DFT results

compound & symmetry & case & method & result & experiment \\
\hline
zinc-blende AgI & - & - & PBE & lattice constant a 6.628 Å; density 5.356 g/cm³; mean distance to the nearest neighbour 2.870 Å; shortest distance from I to its first shell of neighbours 2.870 Å; longest distance from I to its first shell of neighbours 2.870 Å & a = 6.47 Å (cF8), density = 5.69 g/cm³ (miersite, cubic, 298 K, X-ray cell volume) \\
cubic AgCu2Ga & F-43m, no. 216 & - & PBEsol & lattice constant a 6.010 Å; density 9.322 g/cm³; mean distance to the nearest neighbour 2.602 Å & - \\
orthorhombic YFe2NiGa6 & Pmmn, no. 59 & - & PBE & lattice constant a 4.059 Å; lattice constant b 7.047 Å; lattice constant c 11.20 Å & - \\
tetragonal ordered SnSe0.25Te0.75 & P4/mmm, no. 123 & -1.5% equibiaxial strain in (001) & PBEsol & lattice constant a 4.321 Å; lattice constant c 12.45 Å; density 6.693 g/cm³; mean distance to the nearest neighbour 3.032 Å; shortest distance from Te to its first shell of neighbours 3.055 Å; longest distance from Te to its first shell of neighbours 3.232 Å & - \\
cubic ordered Ga0.75Al0.25N & P-43m, no. 215 & - & PBEsol & lattice constant a 4.466 Å; density 5.446 g/cm³; mean distance to the nearest neighbour 1.915 Å; shortest distance from Ga to its first shell of neighbours 1.947 Å; longest distance from Ga to its first shell of neighbours 1.947 Å & - \\
orthorhombic CaVSi2O7 & Cmcm, no. 63 & - & PBE+U & lattice constant a 5.345 Å; lattice constant b 14.39 Å; lattice constant c 7.048 Å & - \\
rhombohedral Ga4Al3PAs6 & R3m, no. 160 & P = 3 GPa & PBEsol & lattice constant a 3.938 Å; lattice constant c 67.49 Å; density 4.619 g/cm³; mean distance to the nearest neighbour 2.403 Å; shortest distance from P to its first shell of neighbours 2.342 Å; longest distance from P to its first shell of neighbours 2.384 Å & - \\
β-MoB & Cmcm & at 5 GPa & r²SCAN & lattice constant a 3.133 Å; lattice constant b 8.464 Å; lattice constant c 3.070 Å; density 8.711 g/cm³; mean distance to the nearest neighbour 2.073 Å; shortest distance from B to its first shell of neighbours 1.838 Å & MoB (Cmcm): a = 3.142, b = 8.496, c = 3.072 Å (on the paper's own axes); MoB (β, Cmcm) at ambient pressure: density = 8.4 g/cm³ \\